Q: What does rVV10 give for the (100) surface plane of Co2Si2Th (I4/mmm, tetragonal) (4.0 Å thick layer)?
A: The E_vac − EF is 4.28 eV.

Q: What does DFT-PBE give for the neutral Si vacancy (site 3 of 3) in Ge7Si3 (Cm, monoclinic) (cell size N_atoms = 30)?
A: The theoretical highest occupied to lowest unoccupied eigenvalue gap is 0.000 eV.

Q: What does DFT-PBEsol give for a thin film exposing the (110) face of gallium antimonide (GaSb) (~9 Å thick, outermost Sb replaced by Bi)?
A: The IP is 4.07 eV.

Task: estimate the DFT-PBE result for the (11-20) surface plane of Co2NiSi6 (P-3m1, trigonal) (5.7 Å thick layer).
Answer: E_vac − EF 4.82 eV

Task: estimate the DFT (LDA) result for the (11-20) surface plane of GeSn (R-3m, rhombohedral) (slab thickness 8.6 Å, H-passivated) (remark: doubtful: it includes the strain energy of another functional's geometry).
Answer: surface energy γ relative to the bulk crystal and gas-phase H2 0.248 J m-2

In the lab, ZnGeP2 (I-42d) shows a bulk modulus of 79 GPa (energy-dispersive x-ray diffraction in a diamond anvil cell).
Task: estimate the DFT (LDA) result for chalcopyrite-type zinc germanium phosphide.
Answer: B0 90 GPa

Q: What does DFT-PBEsol give for Ge3Pd4Si (Pm, monoclinic)?
A: The E_f is -0.54 eV atom⁻¹.

Q: What does DFT-PBE give for a Zr-for-Sc substitution in cubic scandium fluoride (1 out of 8)?
A: The net spin magnetization integrated over the cell is 1 Bohr magnetons and the maximum spin magnetic moment on a single atom is 0.231 Bohr magnetons.

Q: What does DFT (LDA) give for the neutral Se vacancy (next to 2 Ti and 1 Zr) in Se4TiZr (P2/m, monoclinic) (in-plane strain: +2.4% biaxial, plane: (100), cell size: 24 atoms, μi = μi(pure element)) (remark: doubtful: it includes the strain energy of another functional's geometry)?
A: The E_f is 2.11 eV.

Task: estimate the DFT-PBE result for a Zn-for-In substitution in InO7ScSi2 (C2, monoclinic) (1 out of 4).
Answer: net spin magnetization integrated over the cell 1 Bohr magnetons and maximum spin magnetic moment on a single atom 0.140 Bohr magnetons

Task: estimate the WC result for the (11-20) surface plane of NRu2 (R-3m, rhombohedral) (6.8 Å thick layer).
Answer: DOS within ~0.2 eV of EF 1.108 states/eV per atom

In experiments on CuSbS2 (Pnma), the optical gap is 1.5 eV (surface oxidised to antimony oxide, optical measurements).
Task: estimate the DFT-HSE06 result for a Se-for-S substitution (3-fold site) in copper antimony disulfide (CuSbS2) (Pnma, orthorhombic) (1 out of 16).
Answer: theoretical width of the largest electronic gap close to EF 1.389 eV and theoretical highest occupied to lowest unoccupied eigenvalue gap 1.389 eV

Q: What does DFT-PBEsol give for the neutral Ta vacancy (site 1 of 2) in MoP4Ta2W (Amm2, orthorhombic) (24-atom host supercell, chemical potentials taken from the elemental phases)?
A: The E_f is 3.53 eV.

Task: estimate the DFT-PBEsol result for the (100) surface plane of HfO4Sn (Cmmm, orthorhombic) (6.8 Å thick layer).
Answer: average nearest-neighbor distance ⟨dNN⟩ 2.001 Å, slab thickness between the outermost nuclei 6.337 Å and minimum distance between any two atoms 1.959 Å

Task: estimate the PBE+D3(BJ) result for a freestanding sheet of NbS4W (Cm, monoclinic) (thickness 1 layer).
Answer: DOS within ~0.2 eV of EF 0.458 states/eV per atom

Q: What does r2SCAN+SOC give for the neutral Pd vacancy (8-fold site) in LaPd5 (P6/mmm, hexagonal) (supercell size: 36 atoms, chemical potential limit: La-rich) (remark: doubtful: it includes the strain energy of another functional's geometry)?
A: The E_f is 0.50 eV.

Task: estimate the HSE06@PBE result for a freestanding sheet of SSeSn (P1, triclinic) (2 monolayers) (remark: doubtful).
Answer: EA 5.12 eV

Task: estimate the DFT-PBE result for the neutral N vacancy in rock-salt zirconium nitride (supercell size: 32 atoms, chemical potential limit: N-rich).
Answer: E_f 3.14 eV

Q: What does DFT (LDA) give for CoRhSc (Imma, orthorhombic)?
A: The DOS within ~0.4 eV of EF is 1.126 states/eV per atom, the spin polarisation in the vicinity of the Fermi level is -10.19 % and the maximum spin magnetic moment on a single atom is 0.252 Bohr magnetons.

As measured, C (P63/mmc) has a work function of 4.8 eV (film, 7 layers, Kelvin probe force microscopy in ultra-high vacuum).
Q: What does vdW-DF2 give for a freestanding sheet of hexagonal graphite (carbon) (4 monolayers) (remark: doubtful)?
A: The E_vac − EF is 4.55 eV.

Task: estimate the HSE06@PBE result for AgAsK2 (Cmcm, orthorhombic).
Answer: theoretical width of the largest electronic gap close to EF 1.796 eV and theoretical highest occupied to lowest unoccupied eigenvalue gap 1.796 eV

Q: What does PET-MAD-S 1.6 (machine-learned potential) give for the (110) surface plane of CoNbO4 (C2/m, monoclinic) (7.2 Å thick layer)?
A: The surface energy γ is 0.99 J m-2.

Task: estimate the PET-MAD-S 1.6 (machine-learned potential) result for the (11-20) surface plane of δ-tungsten mononitride (4.3 Å thick layer).
Answer: surface energy γ 2.25 J m-2

Task: estimate the DFT (LDA) result for neutral interstitial C in CN5Zr6 (P-3m1, trigonal) (36-atom host supercell, chemical potentials taken from the elemental phases) (remark: doubtful: it includes the strain energy of another functional's geometry).
Answer: E_f 3.62 eV

Task: estimate the DFT-PBE result for Al3InN2P2 (Pm, monoclinic).
Answer: mean P–neighbor distance (4 nearest neighbors) 2.342 Å

In the lab, Lu2Zn17 (R-3m) shows a volume of 15.85 Å³/atom (diffraction).
Task: estimate the PET-OMat-S (machine-learned potential) result for Lu2Zn17 (R-3m, rhombohedral).
Answer: average volume per atom 15.9 Å3/atom

In the lab, PtS2 (P-3m1) shows an optical gap of 1.6 eV (nanostructure, 1 layer).
Q: What does DFT (LDA) give for a freestanding sheet of platinum disulfide (PtS2) (P-3m1, trigonal) (thickness 1 layer)?
A: The theoretical band gap is 1.72 eV.

Task: estimate the PET-OMAD-S (machine-learned potential) result for AlAsIn2P2 (P3m1, trigonal).
Answer: B0 65 GPa

Q: What does DFT-r2SCAN give for As2GePb (Cm, monoclinic) (remark: doubtful: it includes the strain energy of another functional's geometry)?
A: The E_f is 0.09 eV atom⁻¹.

Q: What does MACE-MPA-0 (machine-learned potential) give for NiPd2Si8Ti5 (Pm, monoclinic)?
A: The Voigt–Reuss–Hill shear modulus is 37.90 GPa, the polycrystalline Young's modulus (Hill) is 103.1 GPa, the maximum phonon frequency at Γ (simulation cell) is 380.1 1/cm and the E_mix (ref. Ti5Pd3Si8 and Ti5Ni3Si8, both Pm) is 16.2 meV per atom.

Task: estimate the DFT-PBEsol result for Cd4Mg3Te8Zn (I-4m2, tetragonal).
Answer: hole effective mass (harmonic mean over directions) 0.239 m_e and E_mix (ref. CdZnTe2 and CdMgTe2, both P-4m2) 3.784 meV per atom

Task: estimate the DFT-r2SCAN result for a F-for-O substitution (site 2 of 2) in AlGaO3 (R32, rhombohedral) (dopant: F, 16.7%).
Answer: net spin magnetization integrated over the cell 0.924 Bohr magnetons and maximum spin magnetic moment on a single atom 0.417 Bohr magnetons